Simulation summary

monoclinic Rb2Be2O3 (P2_1/c) by r2SCAN meta-GGA → crystal density 3.13 g/cm³, energy above the lowest-energy combination of other phases 35 meV per atom, cohesive energy 4.75 eV/atom
rhombohedral LaCoO3 (R-3c), pH: 7 by a Pourbaix diagram (r2SCAN, with tabulated energies of ions and oxides) → fraction of atoms, not counting oxygen and hydrogen, that pass into solution or the gas phase at pH 7 and a potential of 1.23 V 50 %, Pilling–Bedworth ratio for the O-containing solids formed at pH 7 and 1.23 V 0.5
monoclinic LaTiOsO6 (C2/m) by r2SCAN meta-GGA → atomic volume 12.9 A^3/atom
orthorhombic CeNiGa2 (Cmmm) by r2SCAN meta-GGA → formation energy per atom -0.64 eV/atom
BeSiO3 (Pbcm) by G0W0 with the Bethe-Salpeter equation (from r2SCAN) (remark: estimated for the indirect exciton, with the direct one at 8.57 eV) → computed optical energy gap from BSE on top of G0W0 8.37 eV
orthorhombic UO2Cl (Cmcm) by r2SCAN+rVV10 → shear elastic modulus 34 GPa, Young modulus 85 GPa
monoclinic FeVSb2O8 (P2) by r2SCAN+U (remark: the magnetic order is undecided) → magnetic moment 0.25 μB/atom
tetragonal NbBr4F (I4/m), start: HSE06 by G₀W₀@HSE06 → minimum direct G0W0 band gap (HSE06 starting point) 3.31 eV, minimum direct gap minus fundamental gap (G0W0 on HSE06) 0.08 eV
hexagonal V3O7 (P6_3/m) by r2SCAN+U → atomic volume 15.5 A^3/atom
hexagonal CsAgF4 (P-62m) by r2SCAN meta-GGA → atomic volume 19.0 A^3/atom
orthorhombic Np3Ir3Ga8 (Imm2) by r2SCAN meta-GGA → atomic volume 18.0 A^3/atom
CsW3O9 (P6/mmm) by r2SCAN meta-GGA → crystal density 7.58 g/cm³, energy above the lowest-energy combination of other phases -13 meV per atom, cohesive energy 6.25 eV/atom, total DOS at the Fermi energy 0.11 per eV per atom
monoclinic Fe2Ge2O7 (C2/m) by r2SCAN meta-GGA → maximum local magnetic moment 3.87 Bohr magnetons, magnetization 0.00 T, E(lowest non-FM order) − E(FM) -84 meV per magnetic atom
monoclinic TeI6 (P2_1/m) by HSE06 hybrid DFT → computed smallest valence-to-conduction band separation at the same k-point 1.51 eV
rhombohedral NbBe3 (R-3m) by DFT (PBE) → atomic volume 10.5 A^3/atom
rhombohedral TlCuF6 (R-3) by r2SCAN meta-GGA → formation energy per atom -1.82 eV/atom